formula	space group	case	experimental value	functional	remark	result
monoclinic As2Sb2SeTe5	Pm	(001) biaxial strain, ε = -1%	-	PBE+D3(BJ)	-	average volume per atom 28.2 A^3/atom
NiAs-type NiS	-	+1.5% strain applied along the [1-100] axis	-	r2SCAN	-	density of electronic states g(E) within roughly 0.2 eV on either side of the Fermi level 0.625 states/eV per atom; average band velocity magnitude at E_F 3.442 10⁵ m/s
Sb2Te3	-	atomically thin sheet	-	LAK	-	calculated VBM–CBM gap 0.84 eV
TaS2	-	sheet	-	r2SCAN	-	work function 6.06 eV
Cr3Si-type OsMo3	-	(001) biaxial strain, ε = -1.2%	unstrained OsMo3 (Pm-3n): density = 13.1 g/cm³ (approximate)	PBEsol	-	D_calc 13.36 g/cc; mean nearest-neighbour (NN) spacing 2.525 Å; min. Os–1NN distance 2.730 Å; longest Os bond length in the first coordination shell 2.775 Å; ε_⊥ (normal to the (001) plane) 0.874 %
rhombohedral Al2AsSb	R3m	-	-	PBE	-	wavenumber of the lowest-lying optical phonon at the Brillouin zone centre (negative if imaginary) 60.28 cm-1
Sn2SO	-	atomically thin sheet, -2% in-plane biaxial strain	-	SCAN	doubtful	ionization potential 5.17 eV
tetragonal Zr2CS2	I4/mmm	-	-	r2SCAN	doubtful: it includes the strain energy of another functional's geometry	formation energy -1.05 eV/atom
orthorhombic PdPtMn2	Pmmm	+1.2% strain applied along the [100] axis	-	PBEsol	-	average volume per atom 14.0 A^3/atom
cubic Fe	Fm-3m	-	volume = 11.58 Å³/atom (diffraction)	PET-OMat-S (machine-learned potential)	-	average volume per atom 10.3 A^3/atom
cooperite (PtS)	-	(001) biaxial strain, ε = +1%	-	optB88-vdW	-	total energy per atom referenced to zero strain 1.899 meV per atom; mean biaxial stress (tension positive) 1.600 GPa
orthorhombic PbMgS2	Pmmn	-	-	LDA	-	electron effective mass 0.26 m₀
hexagonal TiZrN2	P-6m2	(0001) biaxial strain, ε = -1.5%	-	PET-MAD-S 1.6 (machine-learned potential)	without LO-TO splitting	top zone-centre optical mode 693 cm-1
cubic Ga4SbAs3	P-43m	-	-	PBEsol	-	incompressibility 62 GPa
Hf2GeSiO8	I-4	-	-	PBE	-	average volume per atom 10.2 A^3/atom
tetragonal Mn2Ag2AsSb	P4mm	-	-	PBEsol	-	D_calc 8.255 g/cc; mean nearest-neighbour (NN) spacing 2.586 Å; lattice constant a 3.867 Å; unit cell dimension c 7.025 Å; average distance from the Ag site to its 12 nearest neighbors 2.894 Å